First-principles data

Compound & Symmetry & Case & Functional & Remark & Result & experimental value \\
\hline
cadmium chloride (CdCl$_2$) & R-3m & under biaxial strain of +2% in the (0001) plane & MACE-MPA-0+D3(BJ) (machine-learned potential) & - & strain energy per atom 3.744 meV/atom; mean in-plane stress (negative in compression) 1.174 GPa & - \\
YTi$_2$NbO$_8$ & I-4 & - & DFT (LDA) & - & E$_{form}$ -3.46 eV/atom & - \\
KBiTi$_2$O$_6$ & Fm-3m & 6 GPa & DFT-r2SCAN & - & lattice parameter a 7.708 angstrom; crystal density 6.379 g/cm3; mean NN distance 2.087 angstrom; shortest K nearest-neighbour distance 2.725 angstrom; longest K–X distance (X = first-shell neighbor) 2.725 angstrom; dilatation ΔV/V -2.855 % & K0.5Bi0.5TiO3 (alloy, tetragonal, P4mm) at ambient pressure: density 5.77 g/cm³ (ceramic, 298 K, X-ray density, powder XRD Rietveld) \\
ZrTaMn & Imma & - & DFT-PBEsol & - & DOS near E$_F$ (about ±0.2 eV) 0.777 states/eV per atom & - \\
Ta2NbSi6 & C222 & - & r2SCAN+rVV10 & doubtful: it includes the strain energy of another functional's geometry & E$_{form}$ -0.50 eV/atom & - \\
L12 FeCu$_3$ & - & - & DFT-PBE & not the ground state; without LO-TO splitting & top zone-centre optical mode 240 cm-1 & - \\
wurtzite aluminum arsenide & P6$_3$mc & - & PBEsol+D3(BJ) & - & Hill-averaged shear modulus G$_H$ 37.70 GPa; VRH Young's modulus 97.20 GPa; elastic stiffness constant C$_{11}$ 132.8 GPa; elastic stiffness constant C$_{12}$ 55.66 GPa; elastic stiffness constant C$_{13}$ 40.57 GPa & AlAs (F-43m): shear modulus 42.4 GPa, Young's modulus 116 GPa \\
SiGe & P-6m2 & -0.5% biaxial strain in the (10-10) plane & HSE06@PBE & - & calculated electronic band gap 0.85 eV & Si0.5Ge0.5 (alloy, amorphous): optical gap 1.43 eV (film, hydrogenated a-Si,Ge:H, about 50 at.% Ge, magnetron sputtered, Tauc plot) \\
alpha-silicon nitride & - & under biaxial strain of -1% in the (0001) plane & DFT-PBE & - & strain energy per atom 3.274 meV/atom; mean in-plane stress (negative in compression) -4.786 GPa & - \\
gallium nitride (GaN) & - & +1% axial strain in the [1-100] direction & PET-MAD-S 1.6 (machine-learned potential) & - & volume per atom 11.4 Å3/atom & unstrained GaN (P63mc): volume 11.52 Å³/atom (diffraction) \\
wurtzite copper hydride & - & under biaxial strain of +2% in the (10-10) plane & DFT-PBEsol & - & calculated electronic band gap 0.39 eV & - \\
CdMgSSe & P3m1 & +0.5% axial strain in the [1-100] direction & CHGNet 0.3.0 (machine-learned potential) & - & volume per atom 26.6 Å3/atom & - \\